Q: What does LDA give for a (11-20)-oriented surface of ordered Ga0.5Al0.5N (space group P3m1) (thickness t = 9.4 Å)?
A: The ionization energy is 6.1 eV.

Task: estimate the r²SCAN result for a (11-20)-oriented surface of CuLiS (space group P6_3/mmc) (thickness t = 5.8 Å).
Answer: ionization energy 5.4 eV

Task: estimate the PBE+D3(BJ) result for a two-dimensional (2D) nanosheet of SnSSe (space group P3m1) (5-layer-thick film) (remark: doubtful).
Answer: ionization energy 6.4 eV

Q: What does PBE give for a (11-20)-oriented surface of InAlO3 (space group R3c) (thickness t = 7.8 Å)?
A: The ionization energy is 6.5 eV.

Q: What does WC give for the (11-20) surface of GeSiCSn (space group R3m) (3.7 Å film)?
A: The ionization energy is 4.8 eV.

Q: What does TPSS give for a (010)-oriented surface of AlBN2 (space group Pmc2_1) (thickness t = 5.0 Å)?
A: The ionization energy is 5.1 eV.

Q: What does r²SCAN give for a two-dimensional (2D) nanosheet of tungsten(IV) sulfide?
A: The ionization energy is 5.9 eV.

Q: What does HSE06@PBE give for a two-dimensional (2D) nanosheet of ordered HfSe0.75S1.25 (space group Cm) (2-layer-thick film)?
A: The ionization energy is 6.4 eV.

Q: What does LDA give for a (100)-oriented surface of ordered Sn0.25Si0.75 (space group Pmn2_1) (4.0-Å-thick slab passivated with hydrogen)?
A: The ionization energy is 5.1 eV.

Q: What does HSE06 give for a (110)-oriented surface of chalcopyrite copper indium selenide (space group I-42d) (thickness t = 8.2 Å)?
A: The ionization energy is 5.7 eV.
In the lab, CuInSe2 (I-42d) shows an ionisation energy of 5.65 eV (single crystal, (011) face, photoelectron spectroscopy).

Q: What does PBE0+D3(BJ)-ATM give for the (110) surface of rutile TiO2 (space group P42/mnm) (9.7 Å film)?
A: The ionization energy is 8.8 eV.
As measured, it has an ionisation energy of 8.2 eV ((110) face).

Q: What does r²SCAN give for the (0001) surface of Al2S3 (space group R-3c) (8.2 Å film)?
A: The ionization energy is 7.4 eV.

Q: What does PW91 give for a sheet of GeS (remark: doubtful: it relaxed to a cell whose proportions differ from the given one's by over 8%)?
A: The ionization energy is 5.2 eV.

Task: estimate the PBE result for a (010)-oriented surface of ordered In0.25Al0.75As (space group Cm) (thickness t = 6.1 Å).
Answer: ionization energy 5.1 eV

Q: What does LDA give for a two-dimensional (2D) nanosheet of Zr2HfSe6 (space group P-31m) (thickness 1 layer)?
A: The ionization energy is 5.8 eV.

Q: What does PBEsol give for a (010)-oriented surface of Ca4CTeI2 (space group C2/m) (thickness t = 10.4 Å)?
A: The ionization energy is 2.5 eV.